Crystal; Symmetry; Case; Functional; Theoretical smallest direct gap [eV]; lab value
tetragonal ordered CdS0.5Se0.5; P-4m2; -; GW (G0W0@PBE); 1.373; -
monoclinic Li2N2S3O3; C2; [100] axis strained uniaxially by +2%; PBE+D3; 1.052; -
rhombohedral LiSbS2; R-3m; -; GW (G0W0@PBE); 1.431; -
inverse perovskite LiBaH3; -; -; HSE06; 3.498; -
In3AlN4; P3m1; -; HSE06; 1.295; -
rhombohedral ScGaAl2O6; R3; -; GW (G0W0@PBE); 6.534; -
tetragonal ordered Sc0.5Al0.5N; I41/amd; -; PBEsol; 0.968; -
cubic ordered AlSb0.75P0.25; P-43m; -; HSE03; 1.464; -
orthorhombic Li2Si2O5; Ccc2; -; HSE06@PBE; 7.185; -
GaS; -; isolated sheet, in the GaSe lattice; PW91; 1.426; -
Ca6SiGeO2; Imm2; -; HSE06@PBE; 0.808; Ca6SiGeO2 (alloy, Pnma): band gap = 0.84 eV (diffuse reflectance)
rhombohedral ZnSiN2; R3m; +1.5% biaxial strain parallel to (0001); PBE0@PBE; 2.593; -
chalcopyrite CuAlS2; I-42d; -; PBE+D3(BJ); 1.504; band gap = 3.49 eV (chalcopyrite, direct)
trigonal ordered SnS1.5Se0.5; P3m1; -; B3LYP; 2.197; -
cubic ordered AlAs0.5Sb0.5; F-43m; (001) in-plane biaxial strain of -1.5%, no out-of-plane cell relaxation; HSE06@PBE; 1.222; -
cubic Na2YAuI6; Fm-3m; -; HSE06; 2.678; -
cubic Mg3PbF8; Pm-3m; -; PBE0@PBE; 7.083; -
B1 CsCl; -; -1% biaxial strain parallel to (001); GW (G0W0@PBE); 7.660; unstrained CsCl (Pm-3m): band gap = 8.3 eV
GeZrO3; Pm-3m; at 6 GPa; rSCAN; 2.124; -
gamma-TaNO; -; +2.25% shear deformation between [001] and [010]; PBE; 2.446; unstrained TaNO (C2/m): smallest direct gap = 2.59 eV (powder, optical)
monoclinic InGa2BN4; Cm; -; HSE06@PBE; 2.196; -
hexagonal Ba6GeN2Te; P-6m2; (0001) in-plane biaxial strain of +1%, no out-of-plane cell relaxation; HSE06@PBE; 0.762; -
MgZn2O3; P3m1; -3% uniaxial strain along [1-100]; HSE06@PBE; 3.030; MgZn2O3 (alloy, P63mc): band gap = 3.99 eV (film, optical transmission)
GaTe; -; sheet; PBE+D3; 2.034; -
ScIn2AlO6; R3; -; TPSS; 2.847; -
orthorhombic CsRbAu2O4; Amm2; -; mBJ; 2.926; -
soda niter (NaNO3); -; [11-20] axis strained uniaxially by +1%; PBE; 3.065; -
rocksalt NaF; -; -; PBE; 6.139; band gap = 11.5 eV
zircon (ZrSiO4); -; +1% biaxial strain parallel to (100); HSE06@PBE; 7.089; -
Cd5SnO6; -; isolated sheet; HSE06@PBE; 2.531; -
K2TaNbO6; Amm2; -; HSE06@PBE; 5.943; -
TiSiC2; P3m1; +2.4% biaxial strain in the (0001) plane; LDA; 1.082; -